Computed values

Task: estimate the HSE06 result for LaDyTi2O5S2 [C2/m] (remark: 4f levels left out).
Answer: theoretical Eg 2.01 eV

Task: estimate the HSE06 result for hexagonal Hf4GeN3 [P63/mmc].
Answer: theoretical Eg 0.00 eV

Task: estimate the HSE06 result for tetragonal MgGa2SiP4 [I-42m].
Answer: enthalpy of formation -0.49 eV atom⁻¹

Task: estimate the r2SCAN+rVV10 result for TlBi [P4/mmm].
Answer: bulk modulus B0 41 GPa

Task: estimate the r²SCAN result for tetragonal Ta4ON4 [I4/m].
Answer: V/N 11.1 Å³ per atom

Q: What does r²SCAN give for CoRu3Ga4 [Im-3m]?
A: The V/N is 13.2 Å³ per atom.

Q: What does r2SCAN, of the electrons alone, at long wavelengths give for NaBa4Sc2B8O18Cl3 [P42nm]?
A: The birefringence is 0.018 and the optical index n is 1.695.

Task: estimate the r2SCAN+rVV10 result for Rb4Ge2Sb2OS7I2 [P1].
Answer: modulus of rigidity (G) 6 GPa and Young's modulus E 17 GPa

Q: What does r²SCAN give for the orthorhombic RaTl (150) surface [Cmcm]?
A: The surface energy is 0.41 J m-2.

Task: estimate the r2SCAN+rVV10 result for tetragonal CuCd2AlSe4 [I-42m].
Answer: enthalpy of formation -0.72 eV atom⁻¹

Task: estimate the HSE06 result for orthorhombic Cs2HgCdZnSnSb4 [C222].
Answer: theoretical Eg 0.54 eV

Task: estimate the HSE06 result for tetragonal CuGaGe2N4 [I-4].
Answer: theoretical minimum direct band gap 1.96 eV

Task: estimate the HSE06 result for monoclinic K4AgPO4 [P21/m] (carriers: holes).
Answer: HSE06 hole effective mass along the lightest direction 0.65 mₑ, mh* in the heaviest direction (HSE06) 6.98 mₑ, assured DOS mass md* for holes from HSE06 1.45 mₑ, HSE06 hole complexity factor 1.4 and assured p-type complexity factor at the HSE06 level 1.4

Q: What does r2SCAN+D4 give for CuS [R-3m]?
A: The enthalpy of formation is -0.16 eV atom⁻¹.
Experimentally, CuS (hexagonal, P63/mmc) has a formation enthalpy of -53 kJ/mol.

Q: What does r²SCAN give for orthorhombic hafnium disilicide (HfSi2) [Fddd]?
A: The V/N is 16.0 Å³ per atom.
Experimentally, HfSi2 (Cmcm) has a volume of 16.23 Å³/atom (diffraction).

Task: estimate the r²SCAN result for monoclinic Al8Ti8Ta5Nb3O48 [Cm].
Answer: magnetic moment per atom 0.00 μB/atom

Task: estimate the r²SCAN result for orthorhombic PZO (PbZrO3) [Imma].
Answer: bulk modulus B0 162 GPa
As measured, PbZrO3 (orthorhombic (I), Pbam) has a bulk modulus of 154 GPa (K0' fixed at 4, Birch-Murnaghan fit, X-ray diffraction).

Q: What does r²SCAN give for orthorhombic KTi2SbO6 [Pmm2]?
A: The magnetic moment per atom is 0.00 μB/atom.

Task: estimate the r²SCAN result for orthorhombic perovskite lanthanum chromite.
Answer: modulus of rigidity (G) 98 GPa and Young's modulus E 250 GPa

Q: What does r2SCAN+U give for orthorhombic iron antimonate (FeSbO4) [Pbcn]?
A: The volumetric mass density is 6.02 g/cc and the decomposition energy ΔEd (compound minus competing phases) is 73 meV per atom.
When FeSbO4 (rutile, P42/mnm) is measured, the density is 6 g/cm³ (powder).

Task: estimate the an independent-particle absorption spectrum (r2SCAN+rVV10, shifted to HSE06's gap) result for tetragonal Ga2SnTe4 [I422].
Answer: long-wavelength birefringence in the independent-particle approximation 0.057, spread of the absorption onset energy E_onset between polarisations 0.18 eV, independent-particle refractive index in the long-wavelength limit 3.85, high-frequency dielectric constant ε∞ in the independent-particle approximation 14.84, photovoltaic efficiency limit for an absorber thickness of 50 nm 20.2 % and theoretical absorption onset offset E_onset − Eg 0.18 eV

Task: estimate the r²SCAN result for Ta5S8 [P63/mmc].
Answer: current spin polarisation (positive for majority spin) 11 %, lowest plasma frequency ωp along any direction 1.19 eV, free-carrier plasma frequency along the direction where it is highest 1.37 eV, ρλ product 66.1 10⁻¹⁶ Ω m², minimum ρλ over the transport axes 60.1 10⁻¹⁶ Ω m² and resistivity–mean free path product along the least favorable axis 82.6 10⁻¹⁶ Ω m²

Task: estimate the r²SCAN result for Ni3Ga2Si [P6/mmm].
Answer: volumetric mass density 7.05 g/cc, decomposition energy ΔEd (compound minus competing phases) 122 meV per atom, atomization energy per atom 4.38 eV atom⁻¹ and electronic density of states at the Fermi level N(EF) 0.49 per eV per atom

Task: estimate the Meep, on r2SCAN+U with the gap of G0W0 from r2SCAN result for tetragonal CoVO4 [I41md] (gap: G0W0, wavelength: 365, period: 100, width: 30, height: 150).
Answer: 365 nm extinction ratio as a wire-grid polarizer 19.2 dB and wire-grid polarizer transmittance at 365 nm 68 %